Formula & Space group & Case & observed & Theory & Calculated energy gap [eV] \\
\hline
B3 beryllium telluride & - & (110) surface, 9.9 Å thin film & bulk BeTe (zinc blende, F-43m): band gap 2.8 eV (300 K, indirect, optical reflection) & DFT-HSE06 & 2.2 \\
tricobalt tetraselenide & - & film, in (001) orientation,, ~11 Å thick, outermost Se replaced by Te & - & HSEsol & 0.0 \\
Ga2TeSe & P3m1 & - & GaTe0.5Se0.5 (alloy, monoclinic, C2/m): band gap 1.8 eV (nanostructure, photoluminescence) & HSE06@PBE & 0.8 \\
Sn$_{3}$S$_{3}$TeSe$_{2}$ & - & 2D form & - & HSE03 & 1.0 \\
AuSn2 & Pbca & (100) surface, 10.4 Å film & bulk AuSn2 (Pbca): band gap 0 eV (a metal, no gap) & DFT-r2SCAN & 0.0 \\
ZrO2 & Pca21 & - & ZrO2 (phase not stated): band gap 5.7 eV (approximate) & AM05 & 3.7 \\
ordered CdSe$_{0.5}$S$_{0.5}$ & P$\bar{4}$m2, No. 115 & - & - & DFT-r2SCAN & 1.2 \\
nickel(II) telluride & - & film, in (10$\bar{1}$0) orientation,, ~10 Å thick, outermost Te replaced by S & - & DFT (LDA) & 0.0 \\